| crystal | space group | system | method | computed band gap E<sub>g</sub> [eV] | experiment |
|---|---|---|---|---|---|
| M-type hexaferrite BaFe<sub>12</sub>O<sub>19</sub> | - | - | PBE0 | 3.5 | - |
| tetragonal TlSe | I4/mcm, no. 140 | geometry optimized at the r²SCAN+rVV10 level | LC-ωPBE | 4.5 | band gap = 0.74 eV (298 K) |
| KSbSe<sub>2</sub> | P-1, no. 2 | - | BEEF-vdW | 1.2 | - |
| spinel MnFe2O4 | Fd-3m | - | B3LYP | 1.6 | MnFe2O4 (Fd-3m): band gap = 1.5 eV (nanostructure, 6 nm, diffuse reflectance) |
| LiCuVO4 | Imma | - | r²SCANh | 2.5 | optical gap = 2.15 eV (single crystal, along b, ellipsometry on cooling) |
| CdSb-type ZnAs | - | - | PBEsol | 0.2 | band gap = 0.9 eV (diffuse reflectance) |
| iridium sulfide Ir<sub>2</sub>S<sub>3</sub> | Pbcn, no. 60 | - | HSE06, corrected for spin-orbit coupling | 1.7 | - |
| indium chloride InCl<sub>3</sub> | C2/m, no. 12 | - | HSE06 | 5.2 | - |
| rock-salt MnO | Fm-3m | on the r2SCAN+U structure | G0W0@r²SCAN | 2.8 | band gap = 3.6 eV (manganosite) |
| chalcopyrite AgGaS<sub>2</sub> | I-42d, no. 122 | structure relaxed at the r²SCAN level | r²SCANh | 2.2 | band gap = 2.7 eV (chalcopyrite, 298 K) |
| ordered In<sub>0.5</sub>Al<sub>0.5</sub>P | I-42d, no. 122 | structure relaxed at the r²SCAN level | HISS | 2.6 | In0.5Al0.5P (alloy, F-43m): smallest direct gap = 2.61 eV (film, 6e+17 carriers per cm³, p-type cladding layer in laser structure, photoreflectance) |
| SbAs | R3m, no. 160 | - | RPBE | 0.0 | band gap = 0 eV (metallic, no gap) |